{"formula": "CuAl2-type Ta2Ni", "sg": "I4/mcm", "case": "+2% biaxial strain in the (100) plane, other dimensions held", "measured": "unstrained Ta2Ni (C16, I4/mcm): band gap 0 eV (a metal, no gap)", "xc": "r2SCAN+SOC", "theoretical Eg [eV]": 0.00}
{"formula": "CuGdO2", "sg": "P63/mmc, no. 194", "case": "at 4.5 GPa", "xc": "HSE06", "theoretical Eg [eV]": 3.82}
{"formula": "BiSSb3Te5", "sg": "Pm, no. 6", "xc": "HSE06+D3(BJ)", "theoretical Eg [eV]": 0.22}
{"formula": "wurtzite GaN", "measured": "band gap 3.4 eV (wurtzite, optical)", "xc": "TASK", "theoretical Eg [eV]": 3.14}
{"formula": "LaCd3Al2", "sg": "P6/mmm", "xc": "HSE12s+SOC", "theoretical Eg [eV]": 0.00}
{"formula": "MnZn12", "sg": "Im-3, no. 204", "xc": "HSE06", "theoretical Eg [eV]": 0.00}
{"formula": "ScCuSn", "sg": "P63mc", "case": "on the lattice of ScPtSn", "xc": "HSE06", "theoretical Eg [eV]": 0.00}
{"formula": "CdMgSc8Zr2", "sg": "I4/mmm, no. 139", "case": "+1.6% biaxial strain in the (110) plane", "xc": "HSE06", "theoretical Eg [eV]": 0.00}
{"formula": "N5Ti4", "sg": "I4/m, no. 87", "xc": "MS-B86bl", "theoretical Eg [eV]": 0.00}
{"formula": "BeCl3Rb", "sg": "Cmc21, no. 36", "xc": "HSE06", "theoretical Eg [eV]": 6.70}
{"formula": "AgO4S", "sg": "P-1, no. 2", "case": "+3% biaxial strain in the (010) plane, other dimensions held", "xc": "PBEsol", "theoretical Eg [eV]": 0.00}
{"formula": "Hg5Se4Te", "sg": "R3m, no. 160", "case": "+2.4% uniaxial strain along [0001]", "xc": "HSE06", "theoretical Eg [eV]": 0.00}
{"formula": "Cu2S2SiTe", "sg": "Imm2, no. 44", "case": "at 12 GPa", "xc": "HSEsol", "theoretical Eg [eV]": 1.53}
{"formula": "MgHgZn2S4", "sg": "I-42m", "xc": "r2SCAN", "theoretical Eg [eV]": 2.06}
{"formula": "Zr2Au2GaAl", "sg": "P-6m2", "xc": "HSE06", "theoretical Eg [eV]": 0.00}
{"formula": "Au2Cl6Zr", "sg": "P-3m1, no. 164", "xc": "DD-r2SCANH", "theoretical Eg [eV]": 3.69}
{"formula": "CsSnF2Br", "sg": "Cm", "case": "+1.5% uniaxial strain along [010], other dimensions held", "xc": "PBEsol", "theoretical Eg [eV]": 2.95}
{"formula": "Al2B4N5Sb", "sg": "R3, no. 146", "xc": "PBEsol", "theoretical Eg [eV]": 2.48}
{"formula": "Ag4BrCl3", "sg": "Amm2", "xc": "LDA", "theoretical Eg [eV]": 0.84}
{"formula": "Br4CsGeRb", "sg": "I4mm, no. 107", "case": "-1% biaxial strain in the (110) plane", "xc": "GW (G₀W₀@r2SCAN)", "theoretical Eg [eV]": 2.21}
{"formula": "AlAuInSc", "sg": "Pmmm, no. 47", "xc": "revTPSS", "theoretical Eg [eV]": 0.00}
{"formula": "Al3BGaP5", "sg": "R3m, no. 160", "case": "-2% biaxial strain in the (0001) plane", "xc": "vdW-DF-cx", "theoretical Eg [eV]": 0.93}
{"formula": "Cu2Hf", "sg": "P6/mmm, no. 191", "case": "+2.25% biaxial strain in the (0001) plane, other dimensions held", "xc": "HSEsol", "theoretical Eg [eV]": 0.00}
{"formula": "CdMgS2Se2Zn2", "sg": "Pm, no. 6", "xc": "r2SCAN50+SOC", "theoretical Eg [eV]": 5.08}
{"formula": "AlAsInP", "sg": "R3m, no. 160", "case": "at 3 GPa", "xc": "TPSSh", "theoretical Eg [eV]": 1.99}
{"formula": "Al2As6BGa3", "sg": "P3m1, no. 156", "case": "+1.6% biaxial strain in the (0001) plane", "xc": "CAM-B3LYP", "theoretical Eg [eV]": 3.17}
{"formula": "BrClILi3", "sg": "Cc, no. 9", "case": "-0.75% biaxial strain in the (100) plane", "xc": "HSE06", "theoretical Eg [eV]": 5.48}
{"formula": "AlGa3O8Zn2", "sg": "R-3m, no. 166", "xc": "M06-SX", "theoretical Eg [eV]": 5.18}
{"formula": "SnGeO3", "sg": "R-3", "xc": "evGW@r2SCAN", "theoretical Eg [eV]": 3.85}
{"formula": "Br2ClY", "sg": "C2/m, no. 12", "case": "+0.75% biaxial strain in the (001) plane", "xc": "rVV10", "theoretical Eg [eV]": 3.56}
{"formula": "CdLaAuGa", "sg": "F-43m", "xc": "LDA", "theoretical Eg [eV]": 0.00}
{"formula": "AuCs2CuI6", "sg": "I4/mmm, no. 139", "xc": "SCAN", "theoretical Eg [eV]": 1.11}